Simulation summary

Within MS0, Mo2SSe2Te in R3m (+2.4% biaxial strain in the (0001) plane, other dimensions held) is found to have a computed lowest direct band-gap energy E_dir of 0.406 eV.
Within HISS, Ba3Hf2TiO9 in P-3m1 is found to have a computed lowest direct band-gap energy E_dir of 5.182 eV.
GaS in R-3m was studied in mBEEF, where its computed lowest direct band-gap energy E_dir equals 2.232 eV. As measured, GaS (3-layer polytype, R-3m) has a band gap of 2.55 eV (film, room-temperature photoluminescence).
SnPbZn2SeTe3 in Pm was studied in BEEF-vdW, where its computed lowest direct band-gap energy E_dir equals 0.476 eV.
Within DFT-HSE06, CsKLuInCl6 in R3 (on the lattice of CsKScInCl6) is found to have a computed lowest direct band-gap energy E_dir of 4.231 eV.
InAsS3 in C2/m (on the lattice of InSbS3) was studied in HSE06+D3(BJ), where its computed lowest direct band-gap energy E_dir equals 1.750 eV.
Within DFT-HSE06, Mg3Zn2O5 in Immm (at 6 GPa) is found to have a computed lowest direct band-gap energy E_dir of 5.105 eV.
Within DFT-HSE06, β-TaNO in P21/c (+1.6% biaxial strain in the (010) plane, other dimensions held) is found to have a computed lowest direct band-gap energy E_dir of 3.366 eV. As measured, unstrained TaNO (P21/c) has a smallest direct gap of 2.67 eV (powder, optical).
Within DFT-PBEsol, RbK2AgO2 in I4/mmm is found to have a computed lowest direct band-gap energy E_dir of 1.655 eV.
Within DFT-HSE06, Ba2In2O5 in Ima2 (+2% biaxial strain in the (001) plane, other dimensions held) is found to have a computed lowest direct band-gap energy E_dir of 2.066 eV. Experiment gives Ba2In2O5 (Ima2) an optical gap of 2.94 eV (at an unstated temperature, by diffuse reflectance spectroscopy, on a polycrystal).
Na3Ba2CaP2As in Amm2 was studied in DFT-HSE06, where its computed lowest direct band-gap energy E_dir equals 1.868 eV.
Rb2Cu2HfS4 in C222 was studied in r2SCAN-L, where its computed lowest direct band-gap energy E_dir equals 2.497 eV.
Within DFT-HSE06, CaH4O2BrCl in Imm2 is found to have a computed lowest direct band-gap energy E_dir of 6.210 eV.
In2SnTeO8 in Cmmm (at 6 GPa) was studied in DFT-HSE06, where its computed lowest direct band-gap energy E_dir equals 2.845 eV.
Ca4SeTe3 in R3m was studied in rSCAN, where its computed lowest direct band-gap energy E_dir equals 3.210 eV.
Within DD-r2SCANH, BaLuO2Cl in P4mm (on the lattice of BaLaO2Cl) is found to have a computed lowest direct band-gap energy E_dir of 6.118 eV.
chalcopyrite AgAlSe2 (+2% uniaxial strain along [100]) was studied in DFT-HSE06, where its computed lowest direct band-gap energy E_dir equals 2.308 eV. Experiment gives unstrained AgAlSe2 (chalcopyrite, I-42d) a band gap of 2.55 eV.
Within DFT-HSE06, Ge is found to have a computed lowest direct band-gap energy E_dir of 0.764 eV.
LiYCl4 in C2/m was studied in HSE06+D3, where its computed lowest direct band-gap energy E_dir equals 5.340 eV.
Within PBEsol+D3(BJ), wurtzite GaP (+3.6% biaxial strain in the (10-10) plane) is found to have a computed lowest direct band-gap energy E_dir of 1.242 eV. In experiments on GaP (P63mc), the band gap is 2.19 eV (nanostructure, film, 10 K, photoluminescence excitation).
In3AlP4 in R3m (+1.5% shear strain between [11-20] and [0001]) was studied in mBEEF, where its computed lowest direct band-gap energy E_dir equals 1.681 eV. When In3AlP4 (alloy, P63mc) is measured, the band gap is 2.05 eV (nanostructure, 300 K, cathodoluminescence).
Within MS-PBEl, Mg2CdZnSe4 in R3m is found to have a computed lowest direct band-gap energy E_dir of 1.637 eV.
Al2TeSe in R3m was studied in HSE06+D3(BJ), where its computed lowest direct band-gap energy E_dir equals 2.075 eV.
SrS3 in P-421m was studied in DD-r2SCANH, where its computed lowest direct band-gap energy E_dir equals 2.948 eV.